* CuAu-ordered GaAlAs₂: GW (G0W0@PBE) calculated lowest direct band-gap energy E_dir 1.915 eV
* YScAlN₃ in Imm2, biaxially strained by -3% in the (010) plane: PBE+SOC calculated lowest direct band-gap energy E_dir 1.199 eV
* Ga₃AlAs₄ in Cm, [001] axis strained by +4.5%, remaining dimensions unchanged: HSE06@PBE calculated lowest direct band-gap energy E_dir 0.990 eV [lab value: Ga0.75Al0.25As (alloy, F-43m): band gap = 1.81 eV (film, 300 K, direct, reflectivity)]
* In₂SeS in P6̄m2: PBE+D3 calculated lowest direct band-gap energy E_dir 0.367 eV
* ZrSi₂O₆ in C222: HSE06@PBE calculated lowest direct band-gap energy E_dir 7.006 eV
* TaVO₅ in P2₁/m: LDA calculated lowest direct band-gap energy E_dir 1.701 eV
* MgCdTe2 in I-42d: r2SCAN+rVV10 calculated lowest direct band-gap energy E_dir 2.117 eV
* ZrTiS₂Se₂ in P3m1, biaxially strained by -2% in the (0001) plane: HSE06 (remark: doubtful: the gap is so narrow that the bands may be crossed or inverted) calculated lowest direct band-gap energy E_dir 0.680 eV
* MgZnO₂ in R3̄m: r2SCAN calculated lowest direct band-gap energy E_dir 2.978 eV [lab value: MgZnO2 (alloy, P63mc): band gap = 4.5 eV (film)]
* CdHg₂ZnTe₄ in Pmm2, uniaxial strain ε = +2.4% along [001]: r2SCAN calculated lowest direct band-gap energy E_dir 0.292 eV
* TaNbO5 in Pmc21: HSE06@PBE calculated lowest direct band-gap energy E_dir 4.554 eV
* willemite-II trisilicon tetranitride in I4̄3d: PW91 calculated lowest direct band-gap energy E_dir 4.228 eV [lab value: Si3N4 (Fd-3m): band gap = 5.05 eV]
* Al₄PAs₃ in P4̄m2: HSE06 calculated lowest direct band-gap energy E_dir 2.223 eV
* BiGa₂N₃ in Cm: r2SCAN calculated lowest direct band-gap energy E_dir 0.969 eV
* LaCrO3 in Pnma, spins alternating (110) planes: HSE06 calculated lowest direct band-gap energy E_dir 4.440 eV, max. atomic spin moment m_s 2.418 μB [lab value: LaCrO3 (orthorhombic, Pnma): optical gap = 3.4 eV (optical measurement); LaCrO3 (perovskite, Pnma): ordered moment = 2.8 μB (for Cr)]
* CdZnO2 in P3m1: HSE06 calculated lowest direct band-gap energy E_dir 0.866 eV
* monoclinic silver(I) carbonate: PBEsol calculated lowest direct band-gap energy E_dir 1.153 eV
* AlB₃N₄ in Imm2, external pressure of 2 GPa: GFN1-xTB (tight binding) calculated lowest direct band-gap energy E_dir 1.649 eV
* GeBi₄Te₇ in P3̄m1, uniaxial strain ε = -2.25% along [11̄00]: HSE06@PBE calculated lowest direct band-gap energy E_dir 0.696 eV [lab value: unstrained GeBi4Te7 (layered, alternating Bi2Te3 quintuple and GeBi2Te4 septuple layers, PbBi4Te7 type, P-3m1): band gap = 0.17 eV (single crystal, 23 K, ARPES)]
* calcite lutetium orthoborate: LDA calculated lowest direct band-gap energy E_dir 5.314 eV
* RbPb2AsBr2 in P-6m2: PBEsol (remark: doubtful: the gap is so narrow that the bands may be crossed or inverted) calculated lowest direct band-gap energy E_dir 0.082 eV
* BaHgF₂Cl₂ in R3̄m: HSE06@PBE calculated lowest direct band-gap energy E_dir 4.547 eV
* AlGa₃P₃As in Cm: r2SCAN calculated lowest direct band-gap energy E_dir 1.946 eV
* rutile-type nickel difluoride, +1.6% biaxial strain in (001), no Poisson relaxation: HSE06 calculated lowest direct band-gap energy E_dir 5.929 eV, max. atomic spin moment m_s 1.786 μB [lab value: unstrained NiF2 (P42/mnm): band gap = 9.0 eV; unstrained NiF2 (rutile, P42/mnm): ordered moment = 2 μB (for Ni)]